First-principles data

Q: What does DFT-PBE give for In₃GaAs₄ (space group R3m)?
A: The lattice constant a is 4.301 Å, the lattice constant c is 42.21 Å, the density is 5.258 g/cm³ and the mean distance to the nearest neighbour is 2.606 Å.

Q: What does DFT-PBE give for ZrMoCr₄ (space group P-3m1)?
A: The lattice constant a is 4.934 Å and the lattice constant c is 8.035 Å.

Measurements on Cs2TiCl6 (Fm-3m) at ambient pressure find a = 10.24 Å and a density of 3.28 g/cm³ (298 K).
Q: What does DFT (r2SCAN) give for vacancy-ordered double perovskite Cs₂TiCl₆ (at 4 GPa)?
A: The lattice constant a is 9.729 Å, the density is 3.796 g/cm³, the mean distance to the nearest neighbour is 2.583 Å, the shortest distance from Cs to its first shell of neighbours is 3.441 Å, the longest distance from Cs to its first shell of neighbours is 3.441 Å and the change in volume is -16.07 %.

As measured, PtSi (oP8, Pnma) has a = 5.93 Å (on the paper's own axes). As measured, unstrained PtSi (MnP type, Pnma) has a density of 12.394 g/cm³ (X-ray density).
Task: estimate the DFT-PBEsol result for orthorhombic PtSi (under biaxial strain of +1% in the (001) plane).
Answer: lattice constant a 5.641 Å, lattice constant b 3.643 Å, lattice constant c 5.858 Å, density 12.31 g/cm³, mean distance to the nearest neighbour 2.424 Å and shortest distance from Pt to its first shell of neighbours 2.424 Å

Task: estimate the rev-vdW-DF2 result for ReSSe (space group P6₃mc) (at 2 GPa).
Answer: lattice constant a 3.133 Å, lattice constant c 12.60 Å, density 9.217 g/cm³, mean distance to the nearest neighbour 2.438 Å, shortest distance from S to its first shell of neighbours 2.369 Å and longest distance from S to its first shell of neighbours 2.369 Å

Q: What does DFT (r2SCAN) give for SnSi5 (space group P3m1) (-2.4% biaxial strain in the (0001) plane)?
A: The lattice constant a is 3.880 Å, the lattice constant c is 9.881 Å, the density is 3.340 g/cm³, the mean distance to the nearest neighbour is 2.372 Å, the shortest distance from Si to its first shell of neighbours is 2.333 Å and the longest distance from Si to its first shell of neighbours is 2.588 Å.

Task: estimate the DFT-PBE result for Na₃ScI₆ (space group Fm-3m) (at 4.5 GPa).
Answer: lattice constant a 11.18 Å, density 4.163 g/cm³, mean distance to the nearest neighbour 3.007 Å, shortest distance from Na to its first shell of neighbours 2.827 Å, longest distance from Na to its first shell of neighbours 3.952 Å and change in volume -17.85 %

Q: What does DFT (r2SCAN) give for MgGaAlSe₄ (space group I-4) (at 2 GPa)?
A: The lattice constant a is 5.663 Å, the lattice constant c is 10.66 Å, the density is 4.243 g/cm³, the mean distance to the nearest neighbour is 2.410 Å, the shortest distance from Ga to its first shell of neighbours is 2.405 Å and the longest distance from Ga to its first shell of neighbours is 2.405 Å.

Experiment gives unstrained NaMgAs (P4/nmm) a = 4.422 Å.
Q: What does DFT-PBEsol give for NaMgAs (space group P4/nmm) (under biaxial strain of -0.75% in the (001) plane)?
A: The lattice constant a is 4.349 Å, the lattice constant c is 7.161 Å, the density is 2.997 g/cm³, the mean distance to the nearest neighbour is 2.777 Å, the shortest distance from Na to its first shell of neighbours is 2.972 Å and the longest distance from Na to its first shell of neighbours is 3.623 Å.

Q: What does DFT-PBEsol give for GeSi2O6 (space group C222) (-1.6% biaxial strain in the (001) plane)?
A: The lattice constant a is 5.050 Å, the lattice constant b is 8.886 Å, the lattice constant c is 5.768 Å, the density is 2.885 g/cm³, the mean distance to the nearest neighbour is 1.623 Å and the shortest distance from Ge to its first shell of neighbours is 1.727 Å.

Task: estimate the DFT (r2SCAN) result for PtPb3Se3Te (space group P4/mmm).
Answer: lattice constant a 6.079 Å, lattice constant c 5.902 Å, density 8.992 g/cm³ and mean distance to the nearest neighbour 2.951 Å

Q: What does DFT-PBE give for CdZn3S2Se2 (space group P3m1) (at 8 GPa)?
A: The lattice constant a is 3.856 Å, the lattice constant c is 12.93 Å, the density is 5.292 g/cm³, the mean distance to the nearest neighbour is 2.353 Å, the shortest distance from Cd to its first shell of neighbours is 2.452 Å and the longest distance from Cd to its first shell of neighbours is 2.536 Å.